{"formula": "Ca2FeNbO6", "sg": "P4/mmm, tetragonal", "xc": "PBE", "formation energy from the elements [eV/atom]": -2.48}
{"formula": "LaYCo4P4", "sg": "C2/m, monoclinic", "case": "biaxial ε∥ = -1%, (001) plane", "xc": "PBE", "DOS within ~0.2 eV of EF [states/eV per atom]": 0.452, "spin polarization near the Fermi level [%]": -0.03, "largest local spin magnetic moment μ_spin [Bohr magnetons]": 0.737, "total energy per atom referenced to zero strain [meV per atom]": 2.775, "avg. in-plane stress (+ = tension) [GPa]": -2.887}
{"formula": "TaPtS4", "sg": "P2/m, monoclinic", "case": "at 3 GPa", "xc": "rSCAN", "DOS within ~0.2 eV of EF [states/eV per atom]": 0.564}
{"formula": "Sc6SSe4Te4", "case": "two-dimensional (2D) nanosheet", "xc": "r2SCAN", "calculated energy gap [eV]": 0.81}
{"formula": "PbMg2SeTe2", "sg": "Imm2, orthorhombic", "case": "-1% [010] uniaxial strain", "xc": "HSE06@PBE", "calculated lowest direct bandgap [eV]": 2.161}
{"formula": "wurtzite BN", "xc": "revPBE+D3", "atomic volume [Å3/atom]": 5.9, "experimental value": "BN (F-43m): volume = 5.91 Å³/atom (diffraction)"}
{"formula": "PdPtTe4O10", "sg": "P-1", "xc": "rVV10", "CBM effective mass [m_0]": 1.88}
{"formula": "WSeTe", "sg": "P63mc, hexagonal", "xc": "optB88-vdW", "calculated energy gap [eV]": 0.90}
{"formula": "Ga3P2Sb", "sg": "P3m1, trigonal", "xc": "PET-OMat-S (machine-learned potential)", "atomic volume [Å3/atom]": 23.7}
{"formula": "GaBP2", "sg": "P3m1, trigonal", "case": "-2% [0001] uniaxial strain", "xc": "HSE06@PBE", "calculated lowest direct bandgap [eV]": 1.634}
{"formula": "LiCaAgAl", "sg": "F-43m, cubic", "case": "at 2.5 GPa", "xc": "PBEsol", "DOS within ~0.2 eV of EF [states/eV per atom]": 0.553, "mean carrier speed at the Fermi energy [10⁵ m/s]": 4.609}
{"formula": "Ga2SeS", "sg": "P-6m2, hexagonal", "case": "at 3 GPa", "xc": "PBE+D3(BJ)", "atomic volume [Å3/atom]": 21.4}
{"formula": "YSc2F9", "sg": "Cmmm, orthorhombic", "xc": "PBE", "calculated energy gap [eV]": 6.08}
{"formula": "Ti4GeSi7", "sg": "C2", "xc": "PBE", "calculated energy gap [eV]": 0.00}
{"formula": "Be2TaScGa2", "sg": "P-3m1, trigonal", "case": "at 4 GPa", "xc": "PBEsol", "atomic volume [Å3/atom]": 13.8}
{"formula": "Ge4SSeTe2", "sg": "Pm, monoclinic", "case": "[100], [010] shear strain component = +2.25%", "xc": "PBE", "remark": "doubtful: the gap is so narrow that the bands may be inverted", "hole conductivity effective mass (directional harmonic mean) [m_0]": 0.193}
{"formula": "BaIrAgIn2", "sg": "I4mm, tetragonal", "case": "+0.5% [110] uniaxial strain", "xc": "r2SCAN", "average strain perpendicular to the loading direction [%]": -0.149}
{"formula": "BAl3P2As2", "sg": "P3m1", "xc": "PET-OMAD-S (machine-learned potential)", "formation energy from the elements [eV/atom]": -0.27}
{"formula": "Cd2Zn2SSe3", "sg": "Pm, monoclinic", "xc": "r2SCAN", "CBM effective mass [m_0]": 0.12}
{"formula": "PbHg2ZnTe4", "sg": "Amm2, orthorhombic", "xc": "MACE-MPA-0 (machine-learned potential)", "formation energy from the elements [eV/atom]": -0.23}
{"formula": "Y2Ga3N5", "sg": "I4/mmm, tetragonal", "xc": "PBE", "atomic volume [Å3/atom]": 12.3}
{"formula": "FeSn2", "sg": "Fmmm, orthorhombic", "xc": "PBEsol", "remark": "doubtful: it includes the strain energy of another functional's geometry", "formation energy from the elements [eV/atom]": -0.07}
{"formula": "Sn3SiGe4", "sg": "Cm, monoclinic", "case": "biaxial ε∥ = -0.5%, (001) plane", "xc": "GFN1-xTB (tight binding)", "atomic volume [Å3/atom]": 26.7}
{"formula": "Sb4S3Se3", "case": "two-dimensional (2D) nanosheet, biaxial strain ε∥ = +1%", "xc": "HSE06", "calculated lowest direct bandgap [eV]": 1.748}